Crystal, Symmetry, System, Theory, Remark, Result, experimental value
trigonal magnesium germanium nitride (MgGeN2), "P3m1, No. 156", -, PET-MAD-S 1.6 (machine-learned potential), without LO-TO splitting, highest optical phonon frequency at Γ 850 cm^-1, -
ω-Ta, P6/mmm, -, SCAN, -, volume per atom 17.9 Å³ per atom, Ta (P-421m): volume 18.41 Å³/atom (diffraction)
tetragonal SnSiC2, "P-4m2, No. 115", +0.5% biaxial strain in the (100) plane, HSE06@PBE, -, calculated bandgap energy 1.84 eV, -
SnHf3O8, C2/m, -, PBE, -, E_f -3.06 eV atom⁻¹, -
cubic TaK2AsO6, "Fm-3m, No. 225", -, PBEsol, doubtful, hole effective mass (harmonic mean over directions) 1.335 mₑ, -
monoclinic NiCo, "P2/m, No. 10", -, PET-OMat-S (machine-learned potential), -, volume per atom 10.8 Å³ per atom, -
rhombohedral InSb3Te6, "R3m, No. 160", -, PBE+D3(BJ), -, volume per atom 31.1 Å³ per atom, -
rhombohedral SnMg2GeO6, "R3, No. 146", +1% biaxial strain in the (0001) plane, PBE, -, hole effective mass (harmonic mean over directions) 2.041 mₑ; elastic strain energy 2.294 meV atom⁻¹; mean in-plane stress (negative in compression) 3.650 GPa, -